Computed values

## ordered Sc0.625In0.375N in Pmmm, V_{Sc}^0 (site 1 of 2), 32 atoms per supercell, pure elements as reference
MACE-MPA-0 (machine-learned potential) results
formation energy E_f: 6.72 eV

## Ba3GaO5 in I4/mcm
r²SCAN+rVV10 results
electronic density of states near the Fermi level (within about 0.4 eV): 1.017 states/eV per atom

## Y3ScO in R-3m, N_{O}, 1 out of 7
r2SCAN results
substitution energy: 2.72 eV

## W2CrSe4Te2 in P3m1, As_{Se} (site 1 of 4), 1 out of 16
r²SCAN+rVV10 results
lattice parameter a: 3.383 Å
c: 20.74 Å
average of the 3 shortest interatomic distances from the doping site: 2.532 Å

## Ag7Cu3 in P4mm
r2SCAN results
formation energy: 0.06 eV atom⁻¹

## NaCoF3 in Cmcm, (110) surface, 5.7 Å film
PBEsol results
valence band maximum below the vacuum level: 4.19 eV

## Ta2NbMo8(001) surface in C2/m, 6.8 Å thick
r2SCAN results
electronic density of states near the Fermi level (within about 0.2 eV): 0.905 states/eV per atom

## HfTaSSe3 in P3m1, F_{S}, 1 out of 4
HSE06+D3(BJ) results
remark: doubtful: it includes the strain energy of another functional's geometry
substitution energy: -1.16 eV

## D019 MoIr3, Cu_{Ir}, 1 out of 18
HSE06 results
remark: doubtful: it includes the strain energy of another functional's geometry
substitution energy: 1.20 eV

## ScHfAg(001) surface in Pnma, 18.1 Å thick
MACE-MPA-0 (machine-learned potential) results
surface energy: 2.04 J m⁻²

## CaLaFe2O6 in Pmn21, Sc_{La}, 1 out of 4
r²SCAN+rVV10 results
electronic density of states near the Fermi level (within about 0.4 eV): 0.221 states/eV per atom
spin polarization ratio near the Fermi energy: 6.73 %
net spin magnetic moment per cell: 35.45 Bohr magnetons
maximum atom-resolved spin moment: 3.703 Bohr magnetons

## Co3AgAl4 in Im-3m
r²SCAN-L results
net magnetization: 0.19 μ_B/atom

## Ga4N3P in R3m, (11-20) surface, 6.7 Å film
PBEsol results
calculated electronic band gap: 0.93 eV

## FeGaGe(010) surface in Fddd, 8.5 Å thick
HSE12s results
net magnetization: 0.90 μ_B/atom

## HfTi4MoSi4 in P4/m
vdW-DF-C09 results
electronic density of states near the Fermi level (within about 0.4 eV): 0.520 states/eV per atom

## Mn3Fe3PtNi in P4mm
r2SCAN results
remark: doubtful: the cell may not be fully relaxed
maximum atom-resolved spin moment: 3.768 Bohr magnetons

## fluorite AmO2
PBEsol results
maximum atom-resolved spin moment: 4.740 Bohr magnetons

## Ag2Cu3 in P42/m, Ag_{Cu}^0 (next to 6 Ag and 6 Cu), supercell of 30 atoms
r2SCAN results
mean radial shift ⟨Δr⟩ of the defect's first neighbours (negative if inward): 0.055 Å
max. displacement of host atoms: 0.076 Å

## PtNiCu2Al6 in P3m1, Ga_{Al} (site 6 of 6), 1 out of 24
HSE06 results
remark: doubtful
electronic density of states near the Fermi level (within about 0.4 eV): 0.152 states/eV per atom

## Heusler FeCo2Ga, Ag_{Co}, 1 out of 16
r2SCAN results
electronic density of states near the Fermi level (within about 0.4 eV): 0.348 states/eV per atom
spin polarization ratio near the Fermi energy: -2.02 %
net spin magnetic moment per cell: 42.3 Bohr magnetons
maximum atom-resolved spin moment: 3.015 Bohr magnetons

## MgCu2SiSe4(100) surface in I-42m, 14.2 Å thick
PBEsol results
calculated Eg^dir: 1.230 eV

## Mg4In4Sn(001) surface in I4/mmm, 6.6 Å thick
r²SCAN+SOC results
surface energy: 0.62 J m⁻²

## Ni2AlP in P21/c, (010) surface, 13.6 Å film
MACE-MPA-0 (machine-learned potential) results
surface energy: 1.49 J m⁻²

## Sc3Pd2 in P4/mbm
PBEsol results
electronic density of states near the Fermi level (within about 0.2 eV): 1.058 states/eV per atom

## TaMoRh3Co3 in P-6m2, Mo_{Co}^0, 24 atoms per supercell, pure elements as reference
r2SCAN results
formation energy E_f: 0.63 eV

## LaH6P3O12 in P3, Si_{P}, 1 out of 9
DSH results
calculated HOMO-LUMO energy gap ΔEHL: 4.742 eV
net spin magnetic moment per cell: 1 Bohr magnetons
maximum atom-resolved spin moment: 0.578 Bohr magnetons

## Li2GeF6(001) surface in P42/mnm, 8.8 Å thick
HSE06 results
calculated Eg^dir: 8.759 eV

## Cd4ZnSSe4 in R3m
HSE06 results
calculated Eg^dir: 1.556 eV

## MgLiCuSiSTe3 in P1
PET-OMAD-S+D3(BJ) (machine-learned potential) results
transverse wave speed cT in a polycrystalline solid: 1.867 km/s
Debye temperature derived from elastic moduli: 215.2 K

## Ga2AlN3 in P31m, Al_{i}^0, supercell of 36 atoms
HSE06 results
calculated widest gap in the density of states around EF: 1.977 eV
calculated HOMO-LUMO energy gap ΔEHL: 0.000 eV
lab value: Ga2AlN3 (alloy, P63mc): band gap 4.09 eV (film, photoluminescence peak)

## ZrNiGa(10-10) surface in P-62m, 11.8 Å thick
PBEsol results
electronic density of states near the Fermi level (within about 0.2 eV): 0.684 states/eV per atom

## MgCu2Zn4(101) surface in I4/mmm, 7.7 Å thick
LDA results
E_vac − EF: 4.33 eV